lithium cobalt fluoride LiCoF4 in #14 by DFT-PBE (remark: not the ground state) => volume 11 Å³ per atom [measured: volume = 10.65 Å³/atom (diffraction)]
AlBNSb in #8, -0.75% [010] uniaxial strain by DFT-r2SCAN => volume 16 Å³ per atom
Y2MgGeS6 in #187, pressurized to 4 GPa by DFT (LDA) => volume 21 Å³ per atom
FeB4 in Pnnm, -3% biaxial strain in the (010) plane by DFT-PBEsol => volume 7 Å³ per atom [measured: unstrained FeB4 (Pnnm): volume = 7.28 Å³/atom (diffraction)]
cubic NbCaO3 by WC => volume 13 Å³ per atom
GeSe2 (germanium diselenide) in #164 by DFT (LDA) => volume 21 Å³ per atom
wurtzite gallium phosphide by GFN1-xTB (tight binding) => volume 23 Å³ per atom [measured: GaP (F-43m): volume = 20.24 Å³/atom (diffraction)]
PbSiSb2 in #160 by r²SCAN+rVV10 => volume 35 Å³ per atom
GeSi2 in #44 by DFT-r2SCAN => volume 21 Å³ per atom
ordered ZnSe0.4Te0.6 in #160, (10-10) biaxial strain, ε = -2% by SevenNet-0+D3(BJ) (machine-learned potential) => volume 25 Å³ per atom
CrTi2VC4 in C2/m, -0.8% biaxial strain in the (100) plane by MACE-MPA-0 (machine-learned potential) => volume 9 Å³ per atom
Ag in Fm-3m, at 6 GPa by LAK => volume 18 Å³ per atom [measured: Ag (Fm-3m) at ambient pressure: volume = 16.87 Å³/atom (diffraction)]
strontium calcium molybdenum oxide Sr2CaMoO6 in #87 by r²SCAN+D3(BJ) => volume 14 Å³ per atom [measured: Sr2CaMoO6 (P21/c): volume = 13.79 Å³/atom (diffraction)]
calcium zinc oxide CaZn5O6 in #157 by rigid-ion Morse (force field) => volume 13 Å³ per atom
RuSe2 (ruthenium diselenide) in #164 by DFT (LDA) => volume 19 Å³ per atom [measured: RuSe2 (Pa-3): volume = 17.42 Å³/atom (diffraction)]
ordered Ta0.5Nb0.5N in #44 by DFT-PBEsol => volume 11 Å³ per atom